Computed values

SrBaHf₂O₆ [Fm3̄m, cubic] by DFT-PBEsol → density 8.038 g/cm³, mean distance to the nearest neighbour 2.232 Å, lattice constant a 8.244 Å, mean distance from the Ba site to its 12 nearest neighbours 2.915 Å
TiZrC2 [P4/mmm] by DFT-PBE → density 5.768 g/cm³, mean distance to the nearest neighbour 2.266 Å, lattice constant a 3.219 Å, lattice constant c 4.531 Å, mean distance from the Zr site to its 6 nearest neighbours 2.273 Å
InBr [Cmcm] by DFT-PBEsol → density 5.342 g/cm³, mean distance to the nearest neighbour 2.985 Å, lattice constant a 4.473 Å, lattice constant b 12.03 Å, lattice constant c 4.498 Å, mean distance from the Br site to its 5 nearest neighbours 3.171 Å; vs observed: density = 4.96 g/cm³ (orthorhombic), a = 4.46, b = 12.39, c = 4.73 Å (diffraction, on the paper's own axes)
K$_2$SeBr$_6$ [Fm-3m, cubic], under uniaxial strain of +1% in the [110] direction by DFT-r2SCAN → density 3.646 g/cm³, mean distance to the nearest neighbour 2.829 Å, shortest distance from K to its first shell of neighbours 3.705 Å, longest distance from K to its first shell of neighbours 3.746 Å, mean transverse strain -0.274 %
Cu4VO4 [I-4] by DFT-PBEsol → density 6.191 g/cm³, mean distance to the nearest neighbour 1.875 Å, lattice constant a 7.028 Å, lattice constant c 4.009 Å, mean distance from the Cu site to its 3 nearest neighbours 2.058 Å
Sr$_2$Zr$_2$Se$_3$Te$_3$ [Amm2, orthorhombic] by DFT-PBEsol → density 5.468 g/cm³, mean distance to the nearest neighbour 2.851 Å, lattice constant a 6.391 Å, lattice constant b 7.032 Å, lattice constant c 13.21 Å, mean distance from the Sr site to its 12 nearest neighbours 3.721 Å
CoAl [P-6m2, hexagonal] by DFT-PBE → density 5.801 g/cm³, mean distance to the nearest neighbour 2.467 Å, lattice constant a 2.737 Å, lattice constant c 3.789 Å, mean distance from the Al site to its 12 nearest neighbours 2.602 Å; vs observed: CoAl (Pm-3m): density = 6.04 g/cm³ (given as specific gravity)
SnCdO$_2$ [Pm, monoclinic], under 1.5 GPa by rev-vdW-DF2 → density 7.436 g/cm³, mean distance to the nearest neighbour 2.176 Å, mean distance from the Cd site to its 3 nearest neighbours 2.379 Å
LuCo4P2 [P42/mnm] by DFT-PBEsol → density 9.471 g/cm³, mean distance to the nearest neighbour 2.304 Å, lattice constant a 6.910 Å, lattice constant c 3.471 Å, mean distance from the Co site to its 9 nearest neighbours 2.408 Å
Cr2MoN3 [Immm] by DFT-PBE → density 7.173 g/cm³, mean distance to the nearest neighbour 2.066 Å, lattice constant a 2.936 Å, lattice constant b 4.184 Å, lattice constant c 9.121 Å, mean distance from the Cr site to its 6 nearest neighbours 2.079 Å
Sc3PTe7 [R3m], at 4 GPa by DFT-PBE → density 5.536 g/cm³, mean distance to the nearest neighbour 2.710 Å, mean distance from the Te site to its first shell of neighbours 2.764 Å
TaSbO$_5$ [Pmma, orthorhombic] by DFT-PBEsol → density 6.579 g/cm³, mean distance to the nearest neighbour 1.939 Å, lattice constant a 3.896 Å, lattice constant b 3.841 Å, lattice constant c 12.91 Å, mean distance from the Sb site to its 6 nearest neighbours 1.985 Å
GaNi$_2$Al [Fm-3m, cubic] by DFT-PBE → density 7.261 g/cm³, mean distance to the nearest neighbour 2.515 Å, lattice constant a 5.807 Å, mean distance from the Ga site to its 8 nearest neighbours 2.515 Å
LaScY2O6 [R3] by DFT-PBE → density 5.166 g/cm³, mean distance to the nearest neighbour 2.204 Å, lattice constant a 5.798 Å, lattice constant c 15.16 Å, mean distance from the Y site to its first shell of neighbours 2.276 Å
GeScGaTe$_4$ [I-4m2, tetragonal] by DFT-PBE → density 5.680 g/cm³, mean distance to the nearest neighbour 2.916 Å, lattice constant a 5.832 Å, lattice constant c 11.99 Å, mean distance from the Ga site to its 6 nearest neighbours 2.951 Å
beta-Ti$_3$Au [Pm-3n, cubic], +1.6% equibiaxial strain in (001) by DFT-r2SCAN → density 8.410 g/cm³, mean distance to the nearest neighbour 2.621 Å, shortest distance from Ti to its first shell of neighbours 2.517 Å, longest distance from Ti to its first shell of neighbours 3.155 Å, strain normal to the (001) plane -1.066 %
NbP [I4$_1$md, tetragonal] by DFT-PBEsol → density 6.622 g/cm³, mean distance to the nearest neighbour 2.517 Å, lattice constant a 3.319 Å, lattice constant c 11.28 Å, mean distance from the Nb site to its 6 nearest neighbours 2.521 Å; vs observed: density = 6.5 g/cm³ (tetragonal, 298 K), a = 3.332 Å
NbWCO [P3m1, trigonal] by DFT-PBE → density 9.832 g/cm³, mean distance to the nearest neighbour 2.038 Å, lattice constant a 3.045 Å, lattice constant c 6.409 Å, mean distance from the Nb site to its 4 nearest neighbours 2.136 Å
CoPd$_2$Si$_6$ [P-3m1, trigonal] by DFT-PBEsol → density 5.583 g/cm³, mean distance to the nearest neighbour 2.360 Å, lattice constant a 3.899 Å, lattice constant c 9.947 Å, mean distance from the Pd site to its 8 nearest neighbours 2.469 Å
tetra-auricupride (AuCu) by DFT-PBE → density 14.42 g/cm³, mean distance to the nearest neighbour 2.725 Å, lattice constant a 2.876 Å, lattice constant c 3.628 Å, mean distance from the Au site to its 12 nearest neighbours 2.775 Å; vs observed: a = 2.8, c = 3.67 Å (X-ray diffraction); AuCu (tetra-auricupride, P4/mmm): density = 15.03 g/cm³
ZnGeN$_2$ [P3m1, trigonal] by DFT-PBEsol → density 5.968 g/cm³, mean distance to the nearest neighbour 1.881 Å, lattice constant a 3.175 Å, lattice constant c 5.291 Å, shortest distance from Zn to another atom 1.958 Å
Ga$_2$MnGeTe$_5$ [P3m1, trigonal] by rev-vdW-DF2 → density 6.306 g/cm³, mean distance to the nearest neighbour 2.753 Å, lattice constant a 4.043 Å, lattice constant c 16.84 Å, mean distance from the Ga site to its 6 nearest neighbours 2.960 Å
hcp In [P63/mmc] by DFT-PBE → density 6.870 g/cm³, mean distance to the nearest neighbour 3.367 Å, lattice constant a 3.367 Å, lattice constant c 5.653 Å, mean distance from the In site to its 12 nearest neighbours 3.399 Å; vs observed: In (distorted ccp, I4/mmm): density = 7.31 g/cm³
TiCrC2 [P4/mmm] by DFT-PBE (remark: not the ground state) → density 5.478 g/cm³, mean distance to the nearest neighbour 2.083 Å, lattice constant a 3.002 Å, lattice constant c 4.166 Å, mean distance from the Cr site to its 6 nearest neighbours 2.110 Å